DFT results

Formula, Symmetry, Case, Method, Remark, Average volume per atom [Å³/atom], experiment
trigonal In2TaZr3C2, P3m1, -, vdW-DF3-opt1, -, 17.3, -
orthorhombic Al3PAs2, Immm, -, HSE06, -, 17.4, -
hexagonal SnSi2, P6/mmm, -, PBEsol, -, 19.3, -
rhombohedral Ge3Si3N8, R3, -, PBEsol, -, 10.4, -
rhombohedral TiMoCSi, R3m, -, PET-MAD-S 1.6 (machine-learned potential), -, 12.9, -
tetragonal PbAgSeF, P4/nmm, -, r2SCAN, -, 20.3, -
CaMg5As4, P-3m1, -, r2SCAN, -, 22.2, -
rhombohedral LaLuPBi, R3m, -, MACE-MPA-0 (machine-learned potential), -, 28.4, -
triclinic C9H9ClN2O2, P-1, +2.4% biaxial strain in the (001) plane, SevenNet-0+D3(BJ) (machine-learned potential), -, 9.9, "unstrained C9H9ClN2O2 (P-1): volume 10.20 Å³/atom (298 K, diffraction)"
monoclinic NbOI2 (niobium oxide diiodide), C2/m, -, MACE-MPA-0+D3(BJ) (machine-learned potential), -, 27.6, -
tetragonal NaClF, I4/mmm, -1.6% biaxial strain in the (110) plane, r2SCAN, -, 16.6, -
tetragonal In5Ti4Zn, P4/mmm, -, vdW-DF3-opt2, -, 19.0, -
hexagonal RuAlMo4N2, P-6m2, -1% uniaxial strain along [11-20], PBEsol, -, 12.4, -
tetragonal OsCr8, I4/mmm, -, PET-OMat-S (machine-learned potential), -, 12.0, -
NpS, Fm-3m, -, r2SCAN, -, 22.0, -
tetragonal BaK2SiSe4, I-42m, -, MACE-MPA-0 (machine-learned potential), -, 34.5, -
rhombohedral ZrPbPI, R3m, -, MACE-MPA-0 (machine-learned potential), doubtful: it relaxed to a cell whose proportions differ from the given one's by over 8%, 32.1, -
SrRhIrGe2, I-4m2, +1.5% biaxial strain in the (110) plane, PET-MAD-S 1.6 (machine-learned potential), -, 19.7, -
orthorhombic PbPd7Sb2, Fmmm, -, PBEsol, doubtful: it relaxed to a cell whose proportions differ from the given one's by over 8%, 17.9, -
trigonal NbTaTiN3, P3m1, at 9 GPa, LAK, -, 10.4, -
cubic Ag5Sr, F-43m, -, HSE06, -, 21.6, Ag5Sr (P6/mmm): volume 21.29 Å³/atom (diffraction)
TiWPd2Si2, P21/m, -, PBEsol, -, 14.3, -
trigonal Pd2ZrBaSb2, P-3m1, -, r2SCAN, -, 25.0, -
trigonal Rh8HfMg3, P3m1, -, MACE-MPA-0 (machine-learned potential), -, 16.1, -
tetragonal PtCoBa2N, P4/mmm, -, r2SCAN, -, 23.0, -
orthorhombic Al4Ga2AsSb5, Pmm2, -, r2SCAN, -, 28.2, -
monoclinic ZnSnPb2S4, Pm, -, r2SCAN, -, 28.1, -
hexagonal SnC (tin carbide), P6_3mc, -1.6% uniaxial strain along [11-20], SevenNet-0 (machine-learned potential), -, 16.3, -
monoclinic MoV2Te6, C2/m, -0.75% uniaxial strain along [100], rVV10, -, 26.1, -
trigonal Mo3WS4Se2Te2, P3m1, P3m1 order with 8% unlike pairs, PET-OMat-S+D3(BJ) (machine-learned potential), -, 19.5, -
cubic CdCu7, Fm-3m, -, LDA, -, 12.0, -
cubic ZnIrBa2Se6, Fm-3m, -, r2SCAN, -, 25.8, -